Calculations on AlInPAs (Pmm2, No. 25) (+1.5% biaxial strain in the (001) plane, other dimensions held) with GW (G0W0@PBE) yield a calculated smallest direct gap of 1.576 eV. Calculations on ZnSnBr6 (R-3) with hybrid DFT (HSE06) yield a calculated smallest direct gap of 1.792 eV. Calculations on PbCdTe2 (P3m1) with DFT-PBEsol yield a calculated smallest direct gap of 1.292 eV. Calculations on tetragonal HfO2 with BLYP yield a calculated smallest direct gap of 4.756 eV. As measured, HfO2 (phase not stated) has a smallest direct gap of 5.9 eV. Calculations on Mo2W2STe7 (Pm, No. 6) (-1% uniaxial strain along [100]) with HSE06@PBE yield a calculated smallest direct gap of 1.239 eV. With GW (G0W0@PBE), we obtain for ZrSnO4 (Cmmm) a calculated smallest direct gap of 3.437 eV. Calculations on GaInSc2O6 (R3, No. 146) (-0.75% biaxial strain in the (10-10) plane) with DFT-PBE yield a calculated smallest direct gap of 3.163 eV. Calculations on w-BN (P63mc) with PW91 yield a calculated smallest direct gap of 8.338 eV. Experiment gives BN (hexagonal (layered), P63/mmc) a smallest direct gap of 6.42 eV (film, 300 K, photocurrent excitation spectroscopy).